Calculated properties

DFT (PBEsol) run on PtS2 [P-3m1], Cl substituting for S, under -0.8% of biaxial strain in the (0001) plane, 1 in 18 (remark: doubtful) finished: total spin magnetic moment of the cell = 0.001 μ_B, largest local magnetic moment (spin contribution) = 0.000 μ_B
DFT (PBE) run on In2PSb(11-20) [#156], 6.6 Å film finished: theoretical min. direct gap = 1.058 eV
r2SCAN meta-GGA run on D03 Mn3Ge finished: density of states within about 0.4 eV of the Fermi energy = 0.844 states/eV per atom, spin polarization ratio near the Fermi energy = -48.14 %, largest local magnetic moment (spin contribution) = 3.559 μ_B; vs observed: Mn3Ge (P63/mmc): ordered moment 2.5 μB (for Mn, roughly, at 100 K, by neutron diffraction, on a powder)
DFT (PBE) run on Ti2SrBaO6 [#99], neutral vacancy on the O sublattice (VO) (site 2 of 4), 30-atom cell finished: displacement d_max of the most displaced host atom = 0.237 Å
HSE06+D4 run on defect stannite Ga2ZnS4(101), 4.6 Å film finished: theoretical min. direct gap = 3.158 eV
WC run on C40 TaSi2 [P6422], Ge substituting for Si, 16.7% Ge finished: density of states within about 0.4 eV of the Fermi energy = 0.301 states/eV per atom
rev-vdW-DF2 run on δ′-NbN(10-10) [#194], 7.7 Å film finished: work function = 3.89 eV; vs observed: NbN (phase not stated): work function 3.92 eV
HSE06@PBE run on LaSi2TaO8 [#119] finished: theoretical widest gap in the density of states around E_F = 4.840 eV, theoretical energy separation between the highest filled and lowest empty states = 4.840 eV